[HSE] 2H-molybdenum ditelluride: calculated smallest direct gap = 1.407 eV [lab value: smallest direct gap 1.06 eV (roughly, as the A exciton's energy, at an unstated temperature, by spectroscopic ellipsometry, on exfoliated multilayer flakes)]